elemental manganese (Mn) (R$\bar{3}$m, rhombohedral) (at 5 gigapascals) was studied in GGA-PBEsol, where its volume equals 10 Å³ per atom. Experiment gives Mn (I-43m) at ambient pressure a volume of 12.21 Å³/atom (298 K, diffraction).